r2SCAN, for the best-conducting or the mean polarisation run on Ge4Pd4Tm3 (Immm) (remark: above a zero of ε1 at 0.99 eV that is too damped to count) finished: lowest plasmon energy for the electric field along the most conductive direction or averaged over directions = 15.75 eV
HSE06 run on Mg6MnO8 (Fm-3m) finished: ω_max(Γ) in HSE06 without LO-TO splitting = 639 cm-1, HSE06 IIR of the most intense line = 5047 km/mol per formula unit, volume-normalised total infrared band strength at the HSE06 level = 61.64 km/mol per Å³, HSE06 intensity of the strongest IR band as a share of the total IR intensity = 56 %, HSE06 frequency of the most intense IR mode = 422 cm-1
r2SCAN+rVV10 run on PdSn2 (I41/acd) finished: E_f = -0.37 eV/atom [experiment: formation enthalpy = -150 kJ/mol (at 300 K, by direct drop calorimetry)]
r2SCAN, with independent particles run on Mn3Zn11 (Cmmm), gap: HSE06, wavelength: 365, period: 100, width: 30, height: 150 finished: n (film, λ = 365 nm) = 2.06, extinction coefficient k of the film at 365 nm = 3.63
HSE06 run on c-boron nitride finished: volume per atom = 5.8 Å³/atom [experiment: volume = 5.91 Å³/atom (diffraction)]
HSE06 run on Ag2GeSe4Sr (I222) finished: E_f = -0.79 eV/atom
r²SCAN run on B6Hf2Ta(10-12) slab (P6/mmm) finished: γ_surf = 3.01 J m-2
r2SCAN+U+rVV10 run on O3SiZr (R-3) finished: volume per atom = 12.1 Å³/atom